Calculated properties

Calculations on RuLaBa2O6 (No. 2) with r²SCAN+D3(BJ) (remark: not the ground state) yield a maximum local spin moment of 1.820 Bohr magnetons. As measured, it has an ordered moment of 1.96 μB (powder, for Ru, neutron diffraction).
With AK13, we obtain for NiO (R-3m) a maximum local spin moment of 1.519 Bohr magnetons. As measured, it has an ordered moment of 1.8 μB (NaCl type, rhombohedrally distorted, for Ni).
Calculations on a two-dimensional crystal of MnMg2Cl6 with vdW-DF yield a maximum local spin moment of 4.619 Bohr magnetons.
With DFT (r2SCAN), we obtain for a (010)-oriented slab of NiSrF4 (~7 Å thick, indexed on the ordered crystal's axes) (remark: not the ground state) a maximum local spin moment of 1.762 Bohr magnetons.
Calculations on a sheet of MnPtSe4 (C2/m) (1 layer) with r²SCAN+rVV10 (remark: not the ground state) yield a maximum local spin moment of 3.337 Bohr magnetons.
Calculations on VFeO4-IV with DFT (r2SCAN) (remark: not the ground state) yield a maximum local spin moment of 3.922 Bohr magnetons. When VFeO4 (P-1) is measured, the ordered moment is 4.51 μB (for Fe, the largest of three sites, along the ellipse's major axis, at 2 K, by neutron diffraction).
With hybrid DFT (HSE06), we obtain for the (100) surface of Gd2CuO4 (I4/mmm) (3.9 Å film) a maximum local spin moment of 6.800 Bohr magnetons.
Calculations on TlCrOsO6 (P312) with optPBE-vdW (remark: doubtful: the moment doesn't fit the electron count, so bands are partly filled on this k-mesh) yield a maximum local spin moment of 1.958 Bohr magnetons.
Calculations on a substitutional Cr impurity at the Pt site (Cr_Pt) in PtZrHfSe6 (No. 8) (16.7% Cr doping) with hybrid DFT (HSE06) yield a maximum local spin moment of 3.103 Bohr magnetons.
With hybrid DFT (HSE06), we obtain for a (101) slab of AgEuSeF (No. 129) (11.1 Å thin film) a maximum local spin moment of 6.870 Bohr magnetons.
With DFT (r2SCAN), we obtain for a (100) slab of RhFeSrAs2 (No. 119) (4.0 Å thin film) a maximum local spin moment of 2.756 Bohr magnetons.
Calculations on a (11-20) slab of CuCoSr2P2 (No. 187) (3.9 Å thin film) with DFT (r2SCAN) yield a maximum local spin moment of 1.708 Bohr magnetons.